Simulation summary

DFT (PBEsol) run on LuHOSe (P21/m) finished: bulk modulus K = 71 GPa
BLYP run on BaNb₂O₆ (Pbam, orthorhombic) finished: calculated electronic band gap = 2.7 eV [lab value: BaNb2O6 (C2221): band gap = 3.84 eV (powder, diffuse reflectance)]
DFT (PBEsol) run on Ba₂TiMnSe₆ (P-3m1, trigonal) (remark: not the ground state) finished: magnetic moment = 0.3 Bohr magnetons per atom
PET-OMAD-S (machine-learned potential) run on Sc2MoAl2Ga (C2/m), +1.8% shear strain between [010] and [100] finished: minimum optical phonon frequency ω_min at the Γ point (imaginary modes negative) = 99.71 cm-1
M06-HF run on Cs₂YbCl₄ (I4/mmm, tetragonal), external pressure of 1.5 GPa (remark: 4f levels left out) finished: calculated electronic band gap = 10.9 eV
r2SCAN meta-GGA run on AgAlS₂ (P3m1, trigonal), +0.5% equibiaxial strain in (10-10) finished: strain energy per atom = 0.487 meV/atom, ⟨σ∥⟩ (tension positive) = 0.861 GPa
HSE06+D3 run on PbBrI (R-3m, rhombohedral) finished: cell parameter a = 4.539 Å, unit-cell parameter c = 40.93 Å, crystal density = 5.649 g cm⁻³, mean nearest-neighbour (NN) spacing = 3.146 Å, min. I–1NN distance = 3.229 Å, longest I bond length in the first coordination shell = 3.229 Å
DFT (PBEsol) run on HfO₂ (Pca2₁, orthorhombic), ε_[100] = +1%, uniaxial finished: calculated electronic band gap = 4.3 eV [lab value: unstrained HfO2 (phase not stated): band gap = 5.9 eV]
DFT (PBEsol) run on VIr₂Zn (P4/mmm, tetragonal) finished: Debye temperature derived from elastic moduli = 362.2 K
HISS run on Ti₄RuPd (P4/mmm, tetragonal) (remark: doubtful: the average over energy may be far from the value at the Fermi level itself, and can even change the other way) finished: density of states within about 0.2 eV of the Fermi energy = 0.497 states/eV per atom
HISS run on ordered LaP₀.₅Sb₀.₅ (R-3m, rhombohedral) finished: calculated electronic band gap = 0.0 eV
r2SCAN meta-GGA run on KSbSe₂ (R-3m, rhombohedral) finished: conduction-band effective mass = 0.20 m_e
HSE06 hybrid DFT run on Pb₂HgSSe₂ (P3m1, trigonal) finished: conduction-band effective mass = 0.16 m_e
vdW-DF-cx run on LaSrMgIn (F-43m) finished: calculated electronic band gap = 0.0 eV
EAM (force field) run on Mo₇Ag (P4/mmm, tetragonal) finished: minimum optical phonon frequency ω_min at the Γ point (imaginary modes negative) = 137.8 cm-1
PET-OMAD-S (machine-learned potential) run on Zr₂MoRu (Fm-3m, cubic) finished: Voigt–Reuss–Hill shear modulus = 42.46 GPa, E_Hill = 116.8 GPa, elastic stiffness constant C11 = 248.3 GPa, elastic stiffness constant C12 = 111.4 GPa, elastic stiffness constant C44 = 30.53 GPa, Poisson's ratio from the Hill-averaged bulk and shear moduli = 0.376
TM run on HgTe (F-43m), at 8 GPa finished: volume per atom = 30 Å^3/atom [lab value: HgTe (F-43m) at ambient pressure: volume = 34.01 Å³/atom (diffraction)]
DFT-LDA run on Y₂SnTe₄ (C2/m, monoclinic) finished: formation energy from the elements = -1.1 eV per atom
HSE06 hybrid DFT run on CaNb₂O₆ (C2/m, monoclinic), in the CaV₂O₆ lattice finished: calculated min. direct gap = 5.565 eV
r2SCAN meta-GGA run on ordered Zn₀.₂₅Cd₀.₅Hg₀.₂₅Se (Pmm2, orthorhombic) finished: harmonic average of the effective mass of holes over crystal directions = 0.188 m_e
r2SCAN meta-GGA run on Pd₂Au (Immm, orthorhombic) finished: λep = 0.278, mean free path of electrons at 300 K = 14.52 nm
HSE06+D3 run on ordered AlTe₀.₇₅Se₀.₂₅At (P1, triclinic), external pressure of 2 GPa (remark: without LO-TO splitting) finished: highest optical phonon frequency at Γ = 404 cm-1
r2SCAN meta-GGA run on OsC₄O₄ (Ibam, orthorhombic) (remark: doubtful: it includes the strain energy of another functional's geometry) finished: formation energy from the elements = -0.7 eV per atom
DFT (PBEsol) run on Rb2LuScS4 (P-3m1) finished: minimum optical phonon frequency ω_min at the Γ point (imaginary modes negative) = 47.07 cm-1, average ε∞ = 5.523, polarization-averaged long-wavelength refractive index = 2.350, birefringence (ne − no) = -0.296
WC run on Ti4N2PSe (P-6m2) finished: density of states within about 0.2 eV of the Fermi energy = 0.389 states/eV per atom
HSE06 hybrid DFT run on Nb2VRh (Ama2) (remark: doubtful: it includes the strain energy of another functional's geometry) finished: formation energy from the elements = -0.4 eV per atom
r2SCAN meta-GGA run on CsHSe (Ama2) finished: formation energy from the elements = -0.8 eV per atom [lab value: CsHSe (Pm-3m): formation enthalpy = -36.7 kcal/mol (298 K)]
r2SCAN meta-GGA run on Heusler MnCo₂Si (Fm-3m, cubic) finished: cell parameter a = 5.584 Å, crystal density = 7.663 g cm⁻³, mean nearest-neighbour (NN) spacing = 2.418 Å, min. Mn–1NN distance = 2.418 Å, longest Mn bond length in the first coordination shell = 2.418 Å [lab value: a = 5.66 Å (polycrystal, 295 K, X-ray diffraction)]
DFT (PBEsol) run on K₂ThAu₂Te₄ (C2/m, monoclinic) (remark: doubtful) finished: harmonic average of the effective mass of holes over crystal directions = 0.257 m_e
HSE06 hybrid DFT run on In2Al2N3As (Cmm2) finished: volume per atom = 15 Å^3/atom
HSE06+D3 run on Sb₂Se₂Te (R-3m, rhombohedral), [11-20]–[0001] shear strain: +3% (remark: without LO-TO splitting) finished: highest optical phonon frequency at Γ = 206 cm-1
DFT (PBEsol) run on Hf2HgI2Br2 (C2/m) finished: bulk modulus K = 16 GPa